Simulation summary

CsCl-type LuAu by DFT (r2SCAN) => formation energy per atom -0.92 eV atom⁻¹
Ti3CdB4 (R-3m) by DFT (r2SCAN) => calculated density 5.56 g/cc, cohesive energy 5.83 eV atom⁻¹, D(EF) 0.328 per eV per atom
lithium metatitanate (Cmc2_1) by DFT (r2SCAN) => calculated density 2.76 g/cc, energy above the lowest-energy combination of other phases 70 meV atom⁻¹, cohesive energy 5.53 eV atom⁻¹; vs expt.: Li2TiO3 (C2/c): density 3.43 g/cm³
LaNi4Si (P-6m2) by DFT (r2SCAN) => cell volume per atom 14.3 A^3/atom
HfFeRu2 (Fm-3m) by DFT (r2SCAN) => formation energy per atom -0.35 eV atom⁻¹
Cs2NaSbS4 (I-42m) by DFT (r2SCAN) => electronic part of the relative permittivity (εel) 3.76
K2Si4O9 (P-3) by PBEsol, harmonic => lowest zone-centre optic phonon wavenumber calculated with PBEsol (negative when imaginary) -16 cm⁻¹, highest zone-centre vibrational frequency in PBEsol neglecting LO–TO splitting 1212 cm⁻¹, lowest phonon frequency at cell-doubling q-points (PBEsol, negative if imaginary) -14 cm⁻¹, highest phonon frequency calculated with PBEsol 1257 cm⁻¹; vs expt.: K2Si4O9 (P-1): highest zone-centre phonon 1154 cm⁻¹ (powder, micro-Raman)
Tl2HgGeTe4 (I-42m) by r²SCAN, of the electrons alone => optical refractive index 3.762, double refraction 0.189
Cs2OsO4F2 (Cmc2_1) by DFT (r2SCAN) (remark: without LO-TO splitting) => highest optical phonon frequency at Γ 932 cm⁻¹
SrNiSn2 (Cmcm) by anisotropic Eliashberg theory in PBEsol => Tc obtained by solving the anisotropic Eliashberg equations 0.5 K
alpha-PbAlO(BO3) by DFT (r2SCAN) => cell volume per atom 11.6 A^3/atom; vs expt.: volume 11.33 Å³/atom (diffraction)
Li2NiH2 (I4/mmm) by DFT (r2SCAN) (remark: the magnetic order is undecided) => highest magnetic moment on any atom 0.26 Bohr magnetons, magnetisation μ0M 0.04 T, modulus of the electron spin polarization P(EF) 2 %, energy by which FM order is favored over the best competing order 1 meV per magnetic atom
SrNiAsH2 (P6_3/mmc) by DFT (r2SCAN) => electrical resistivity due to phonon scattering at room temperature in the direction of highest conductivity, calculated with r²SCAN 16.91 μΩ cm
Li3MnCuAs2 (Pmm2) by DFT (r2SCAN) => calculated density 4.53 g/cc, cohesive energy 3.08 eV atom⁻¹
YCd2 (P6/mmm) by DFT (r2SCAN) (remark: the magnetic order is undecided) => highest magnetic moment on any atom 0.08 Bohr magnetons, magnetisation μ0M 0.02 T, modulus of the electron spin polarization P(EF) 21 %, energy by which FM order is favored over the best competing order 1 meV per magnetic atom
Li2NiO3 (C2/m) by the Bethe-Salpeter equation (on r²SCAN's bands) => lowest singlet exciton binding energy from the Bethe–Salpeter equation 0.865 eV, energy of the lowest singlet exciton relative to the lowest triplet 514.1 meV
MoGaB (I4_1/amd) by PBEsol, quasi-harmonic to first order => αL (directional mean, 300 K, PBEsol) 8.2 10⁻⁶/K, DFT-PBEsol average linear TEC in the range 300–1000 K 9.2 10⁻⁶/K, mode-averaged Grüneisen parameter at room temperature calculated with the PBEsol functional 1.83, (∂P/∂T)_V at room temperature from PBEsol 5.38 MPa/K
YCoSn2 (Cmcm) by DFT (r2SCAN) => highest magnetic moment on any atom 0.95 Bohr magnetons, magnetisation μ0M 0.00 T, modulus of the electron spin polarization P(EF) 0.0 %
Sn2Br3Cl3 (R3) by r²SCAN+rVV10 => magnetic moment 0.00 μB per atom
bismuth triiodide (Pnma) by r²SCAN+D4 => magnetic moment 0.00 μB per atom
NaTaO3 (R3c) by DFT (r2SCAN) => total (electronic + ionic) dielectric constant 86.7; vs expt.: NaTaO3 (Pnma): static permittivity 113.8 (polycrystal, microwave measurement at 3.52 GHz)
La4In3 (I-43d) by a learned potential, Reuss's bound at 300 K, on a structure that the potential relaxed and DFT didn't => Reuss-averaged bulk modulus BR at room temperature (ML potential) 46.8 GPa
CaMgPd2 (Fm-3m) by DFT (PBEsol) => calculated density 6.33 g/cc, D(EF) 0.41 per eV per atom
Cs2NiSb2 (Cmcm) by r²SCAN+rVV10 => average sound velocity vm 1.50 km s⁻¹, maximum sound velocity over all directions 2.83 km s⁻¹, slowest speed of sound in any crystal direction 1.10 km s⁻¹, polycrystalline acoustic impedance 12.8 MRayl, Cahill minimum thermal conductivity κ_min at room temperature 0.26 W/mK